DFT results

r²SCAN gives BaAuSn₃ (I4mm) a volume of 29 Å³ per atom. Experiment gives BaAuSn3 (I4mm) a volume of 27.75 Å³/atom (293 K, diffraction).
GGA-PBEsol predicts that NaLiSnF₆ (P312) has a volume of 12 Å³ per atom.
DFT-LDA predicts that Al₂ZrO₅ (Cmcm) has a volume of 11 Å³ per atom.
r²SCAN gives Na₂ScBiSe₂S₂ (P2/m) a volume of 24 Å³ per atom.
AM05 gives MnCoPtNi (Pmmm) a volume of 12 Å³ per atom.
PET-OMAD-S (machine-learned potential) gives Cs₂LiSbCl₆ (Fm3̄m) a volume of 28 Å³ per atom.
OFR2 gives CoNi₂Si₃ (P4/mmm) a volume of 11 Å³ per atom.
r2SCAN+D3(BJ) gives face-centered cubic argon (remark: doubtful: two programs disagree under rVV10) a volume of 37 Å³ per atom.
r²SCAN gives Ga₅N₃P₂ (R3m) a volume of 15 Å³ per atom.
SevenNet-l3i5 (machine-learned potential) predicts that MoNi₅ (P6̄2m) (under 20 GPa pressure) has a volume of 11 Å³ per atom.
MACE-MPA-0 (machine-learned potential) predicts that Ir2AgCuAl6 (P3m1) has a volume of 16 Å³ per atom.
HSE predicts that K₃AlF₆ (potassium hexafluoroaluminate) (R3̄) has a volume of 16 Å³ per atom.
GGA-PBEsol predicts that Sn₇S₂Se₂Te₃ (R3̄m) has a volume of 27 Å³ per atom.
GGA-PBEsol gives Lu3NbO7 (Pnma) a volume of 13 Å³ per atom.
GGA-PBEsol predicts that TiCuSi (P63/mmc) has a volume of 13 Å³ per atom.
PET-OMAD-S (machine-learned potential) predicts that Lu4AsTe3 (Cmmm) (at 1 GPa) has a volume of 26 Å³ per atom.